Simulation summary

When gallium mononitride (-2.4% strain applied along the [1-100] axis) is calculated with optB88-vdW (remark: without LO-TO splitting), the highest Γ-point phonon frequency is 660 cm⁻¹. Experiment gives unstrained GaN (P63mc) a highest zone-centre phonon of 692 cm⁻¹ (300 K, inelastic x-ray scattering).